crystal, symmetry, functional, volume per atom [Å³/atom], lab value
Au3Cu, Cmmm, DFT (r2SCAN), 16.0, Au3Cu (Pm-3m): volume 15.76 Å³/atom (diffraction)
Sc4SbTeS3, Cm, DFT (r2SCAN), 22.9, -
CaLa2Ag5Au, Amm2, DFT-PBEsol, 23.1, -
Ir2RhAl4, P2/m, DFT-PBEsol, 14.7, -